DFT results

Ga (Cmcm), no spin
functional: DFT (r2SCAN)
V/N: 18 Å3/atom
experiment: Ga (Cmcm): volume = 18.68 Å³/atom (257 K, diffraction)

Sr3PtTe4 (P21/m)
functional: DFT (r2SCAN)
V/N: 34 Å3/atom

Sn5Si (Pm)
functional: DFT (r2SCAN)
V/N: 33 Å3/atom

CsZr2F9 (I4/mcm)
functional: r2SCAN+rVV10
V/N: 18 Å3/atom

InSnSiSb (R3m)
functional: r2SCAN+rVV10
V/N: 31 Å3/atom

CoIrO3 (R3c)
functional: r2SCAN+U
V/N: 11 Å3/atom

Cu3NiO6 (P21/c)
functional: r2SCAN+U
V/N: 10 Å3/atom

Al2O3 (P-1)
functional: DFT (r2SCAN)
V/N: 9 Å3/atom
experiment: Al2O3 (R-3c): volume = 8.47 Å³/atom (diffraction)